DFT results

HSE06 hybrid DFT predicts that NaLa3SnS3 (Pm-3m, #221) has a computed bandgap energy of 0.0 eV.
HSE06 hybrid DFT predicts that HgBe4S5 (I-4) has a computed bandgap energy of 4.3 eV.
DD-r2SCANH with spin-orbit coupling gives LuBiO2I2 (P4mm) a computed bandgap energy of 2.7 eV.
r2SCAN+rVV10 gives CuMnCl4 (P2_1/c, #14) a computed bandgap energy of 0.3 eV.
DD-r2SCANH with spin-orbit coupling gives RhVO4 (Pnc2, #30) a computed bandgap energy of 0.8 eV.
r2SCAN meta-GGA gives RhIrO4 (Cmm2, #35) a computed bandgap energy of 0.0 eV.
r2SCAN+D4 gives AsO2Cl3 (P-1, #2) a computed bandgap energy of 2.8 eV.
r2SCAN+rVV10 gives RbNbO3 (P4mm) a computed bandgap energy of 2.0 eV.
r2SCAN meta-GGA predicts that LiYSiSe4 (P2_1, #4) has a computed bandgap energy of 2.6 eV.
HSE06 hybrid DFT gives Cs2YGaBr6 (Fm-3m, #225) a computed bandgap energy of 3.8 eV.
r2SCAN meta-GGA predicts that CsMn(CN)3 (Fm-3m, #225) has a computed bandgap energy of 0.5 eV.
GW (G0W0 from r2SCAN) predicts that Mg3ZnS4 (P-43m) (start: r²SCAN) has a computed bandgap energy of 5.0 eV.
r2SCAN+U predicts that NiMnOF2 (P-1, #2) has a computed bandgap energy of 2.0 eV.
r2SCAN+rVV10 predicts that CsCd2Se3 (C2/m, #12) (treated as non-magnetic) has a computed bandgap energy of 1.6 eV.
r2SCAN meta-GGA predicts that SnTe (R3m) has a computed bandgap energy of 0.4 eV. In the lab, SnTe (rock salt, Fm-3m) shows a band gap of 0.18 eV.
HSE06 hybrid DFT gives AcNbO4 (I4_1/amd, #141) a computed bandgap energy of 6.0 eV.